{"compound": "Cu3N", "space_group": "Pm-3m", "system": "-3.6% uniaxial strain along [001]", "method": "PET-MAD-S 1.6 (machine-learned potential)", "remark": "without LO-TO splitting", "highest optical phonon frequency at Γ [cm-1]": 834, "experiment": "Cu3N (cubic anti-ReO3, Pm-3m): highest zone-centre phonon = 629.1 cm⁻¹ (film, FTIR reflectivity and transmissivity)"}
{"compound": "BiBrInP", "system": "two-dimensional structure, in-plane εxx = εyy = +4%", "method": "MACE-MPA-0 (machine-learned potential)", "remark": "without LO-TO splitting", "highest optical phonon frequency at Γ [cm-1]": 210}
{"compound": "Cd₂PbSeTe₂", "space_group": "Cm", "method": "SevenNet-0 (machine-learned potential)", "remark": "without LO-TO splitting", "highest optical phonon frequency at Γ [cm-1]": 158}
{"compound": "MoS₆W₂", "space_group": "P3m1", "system": "biaxially strained by +1.5% in the (0001) plane", "method": "rVV10", "remark": "without LO-TO splitting", "highest optical phonon frequency at Γ [cm-1]": 437}
{"compound": "SiO₂ (silica)", "space_group": "P6₃22", "system": "biaxially strained by -1.2% in the (0001) plane", "method": "SevenNet-0+D3(BJ) (machine-learned potential)", "remark": "without LO-TO splitting", "highest optical phonon frequency at Γ [cm-1]": 1232, "experiment": "unstrained SiO2 (P42/mnm): highest zone-centre phonon = 966.2 cm⁻¹ (Raman)"}
{"compound": "InAsNi2O6", "space_group": "R3", "system": "on the lattice of InSbNi2O6", "method": "PBEsol", "remark": "without LO-TO splitting", "highest optical phonon frequency at Γ [cm-1]": 580}
{"compound": "GeSi₃", "space_group": "P2₁/m", "method": "PBEsol", "remark": "without LO-TO splitting", "highest optical phonon frequency at Γ [cm-1]": 495, "experiment": "Si0.75Ge0.25 (diamond-type random alloy, Fd-3m): highest zone-centre phonon = 502 cm⁻¹ (film, 300 K, Raman scattering)"}
{"compound": "CN₃Ru₂Ta₂", "space_group": "C2/m", "method": "MACE-MPA-0 (machine-learned potential)", "remark": "doubtful: it relaxed to a cell whose proportions differ from the given one's by over 8%; without LO-TO splitting", "highest optical phonon frequency at Γ [cm-1]": 571}
{"compound": "CuSbOSe", "space_group": "R3m", "method": "WC", "remark": "without LO-TO splitting", "highest optical phonon frequency at Γ [cm-1]": 287}
{"compound": "MoO₆W", "space_group": "P4mm", "system": "under 4.5 GPa", "method": "SevenNet-0 (machine-learned potential)", "remark": "without LO-TO splitting", "highest optical phonon frequency at Γ [cm-1]": 952}
{"compound": "GaInN₂", "space_group": "P3m1", "system": "+2.4% [0001] uniaxial strain", "method": "PBE+D3", "remark": "without LO-TO splitting", "highest optical phonon frequency at Γ [cm-1]": 608}
{"compound": "HgSe₂Zn", "space_group": "P3m1", "method": "r²SCAN", "remark": "without LO-TO splitting", "highest optical phonon frequency at Γ [cm-1]": 208}
{"compound": "AlLaSi", "space_group": "I4₁md", "system": "biaxially strained by +2% in the (001) plane", "method": "PET-OMat-S (machine-learned potential)", "remark": "without LO-TO splitting", "highest optical phonon frequency at Γ [cm-1]": 406, "experiment": "unstrained AlLaSi (body-centered tetragonal, LaPtGe-type, I41md): highest zone-centre phonon = 422 cm⁻¹ (single crystal, 300 K, polarized Raman spectroscopy)"}
{"compound": "AuCu3-type Ga₃Sc", "method": "PET-OMAD-S (machine-learned potential)", "remark": "without LO-TO splitting", "highest optical phonon frequency at Γ [cm-1]": 246}
{"compound": "2H-aluminum phosphide", "method": "PBE+D3", "remark": "without LO-TO splitting", "highest optical phonon frequency at Γ [cm-1]": 435}
{"compound": "alpha-quartz BeF2", "space_group": "P3121", "system": "+1.5% shear strain between [11-20] and [0001]", "method": "PBE", "remark": "without LO-TO splitting", "highest optical phonon frequency at Γ [cm-1]": 849}
{"compound": "Ni₂OsSi", "space_group": "Fm3̄m", "method": "SevenNet-l3i5 (machine-learned potential)", "remark": "without LO-TO splitting", "highest optical phonon frequency at Γ [cm-1]": 167}
{"compound": "AlGaPSb", "space_group": "Pmm2", "method": "MACE-MPA-0 (machine-learned potential)", "remark": "without LO-TO splitting", "highest optical phonon frequency at Γ [cm-1]": 381}
{"compound": "InNbO₇Sr₃", "space_group": "I4mm", "method": "SevenNet-l3i5 (machine-learned potential)", "remark": "without LO-TO splitting", "highest optical phonon frequency at Γ [cm-1]": 738}
{"compound": "N₃Sc₂Y", "space_group": "P4/mmm", "method": "PET-MAD-S 1.6 (machine-learned potential)", "remark": "without LO-TO splitting", "highest optical phonon frequency at Γ [cm-1]": 622}
{"compound": "BeBiLi", "space_group": "P4/nmm", "method": "WC", "remark": "doubtful; without LO-TO splitting", "highest optical phonon frequency at Γ [cm-1]": 529}
{"compound": "ZrCl", "system": "sheet, +0.8% biaxial strain in its plane", "method": "LDA", "remark": "without LO-TO splitting", "highest optical phonon frequency at Γ [cm-1]": 313}
{"compound": "CuAu-ordered copper indium sulfide", "system": "-1% [100] uniaxial strain", "method": "PBE", "remark": "without LO-TO splitting", "highest optical phonon frequency at Γ [cm-1]": 291, "experiment": "unstrained CuInS2 (I-42d): highest zone-centre phonon = 328 cm⁻¹ (infrared spectroscopy)"}
{"compound": "Ca₂O₆VZr", "space_group": "P4/mmm", "method": "PET-OMat-S (machine-learned potential)", "remark": "without LO-TO splitting", "highest optical phonon frequency at Γ [cm-1]": 826}